formula & space group & system & functional & remark & result & observed \\
\hline
WZnO4 & I4_1/a, no. 88 & - & DFT (PBEsol) & doubtful: it relaxed to a cell whose proportions differ from the given one's by over 8% & formation energy -1.9 eV per atom & WZnO4 (sanmartinite, P2/c): formation enthalpy -294.6 kcal/mol (298 K) \\
Na2AcYTe2S2 & P2/m & - & MS0 & - & formation energy -1.7 eV per atom & - \\
Sn3NiCo2 & C2/m, no. 12 & - & DFT (PBEsol) & - & elastic Debye temperature 248.4 K & - \\
TiLiNaF6 & P312, no. 149 & - & r2SCAN meta-GGA & - & mean electronic relative permittivity 2.298; long-wavelength refractive index (mean over directions) 1.516; birefringence (extraordinary less ordinary index) 0.015 & - \\
GeCl3 & R-3, no. 148 & on the lattice of SiCl3 & rVV10 & - & lowest optical phonon at the zone centre (negative if imaginary) 42.15 cm⁻¹ & - \\
W2InCsO8 & P-3m1, no. 164 & - & BLYP & - & theoretical band gap 4.3 eV & - \\
NbAg4 & I4/m & -3% biaxial strain in the (001) plane & DFT (PBEsol) & - & lowest optical phonon at the zone centre (negative if imaginary) 121.6 cm⁻¹ & - \\
cubic SrF2 & - & - & DFT (PBEsol) & - & volume 16 Å³ per atom & volume 15.54 Å³/atom (diffraction) \\
Ti3C & Immm & - & HSE06 hybrid DFT & doubtful: it includes the strain energy of another functional's geometry & formation energy -0.5 eV per atom & - \\
LaPtAs & I41md & +1.5% biaxial strain in the (110) plane & r2SCAN meta-GGA & - & theoretical band gap 0.0 eV & - \\
ZnCN2 & I-42d, no. 122 & at 6 GPa & MACE-MPA-0 (machine-learned potential) & without LO-TO splitting & highest zone-center phonon frequency 2165 cm⁻¹ & - \\
In3AuBa & I4mm, no. 107 & - & PET-MAD-S 1.6 (machine-learned potential) & without LO-TO splitting & highest zone-center phonon frequency 153 cm⁻¹ & - \\
Zn3Pt & P4/mmm, no. 123 & - & r2SCAN meta-GGA & - & volume 14 Å³ per atom & - \\
Bi2Sb4O8Se & P-1 & - & DD-r²SCANH+SOC & - & theoretical smallest direct gap 2.968 eV & - \\
CoNbTa & Fmmm, no. 69 & - & r2SCAN meta-GGA & - & formation energy -0.1 eV per atom & - \\
CrWN & P4/nmm, no. 129 & - & SCAN & - & volume 10 Å³ per atom & - \\
La3LuS4TeSe & P1 & - & HSE06 hybrid DFT & - & theoretical band gap 2.8 eV & - \\
Ga2CuPd & Fm-3m, no. 225 & - & GAM & - & density of states within about 0.2 eV of the Fermi level 0.210 states/eV per atom; mean Fermi velocity 11.92 10⁵ m/s; Drude plasma energy (mean over directions) 7.352 eV; resistivity times mean free path, ρλ (mean over directions) 11.08 10⁻¹⁶ Ω m² & - \\
Sn4NiCu & P4/mmm, no. 123 & - & AM05 & - & density of states within about 0.2 eV of the Fermi level 0.357 states/eV per atom & - \\
TiSiC2 & P-4m2, no. 115 & +0.8% uniaxial strain along [100] & WC & - & theoretical smallest direct gap 0.398 eV & - \\
CdZn4Se4Te & R3m & at 0.5 GPa & HSE06 hybrid DFT & - & theoretical band gap 0.7 eV & - \\
CrB4 & Immm, no. 71 & -1.6% uniaxial strain along [100] & revTPSS & - & density of states within about 0.2 eV of the Fermi level 0.089 states/eV per atom & - \\
SnRu3Ti2 & P-3m1, no. 164 & - & DFT (PBEsol) & doubtful: the gap is so narrow that the bands may be inverted & hole mass (harmonic mean over directions) 0.257 m_e & - \\
MgNaCsO2 & C2/c, no. 15 & - & HSE06 hybrid DFT & - & theoretical band gap 4.7 eV & - \\
Rb4CsI2Cl3 & Immm, no. 71 & - & HSE06 hybrid DFT & - & mean distance from Cl to its 6 nearest neighbours 3.479 Å & - \\
B2 InLa & - & - & SCAN & - & volume 31 Å³ per atom & - \\
AlIn3O4 & Amm2 & - & PBEsol+D3(BJ)-ATM & doubtful & hole mass (harmonic mean over directions) 0.324 m_e & - \\
Cu2GaIn3 & P-4m2 & - & MACE-MPA-0 (machine-learned potential) & - & bulk modulus 56 GPa & - \\
Ag5ZnHf6 & Cmm2, no. 35 & - & DFT (PBEsol) & - & formation energy -0.1 eV per atom & - \\
HgMgLi2F6 & R3, no. 146 & +2% uniaxial strain along [0001] & r2SCAN meta-GGA & - & lowest optical phonon at the zone centre (negative if imaginary) 100.2 cm⁻¹; mean electronic relative permittivity 2.381; long-wavelength refractive index (mean over directions) 1.543; birefringence (extraordinary less ordinary index) -0.013 & - \\
RbN3 & P4/mmm & - & r2SCAN meta-GGA & - & mean electron effective mass 0.64 electron masses & - \\
Al4Ga2CuY & P4/mmm, no. 123 & - & HISS & - & theoretical band gap 0.0 eV & - \\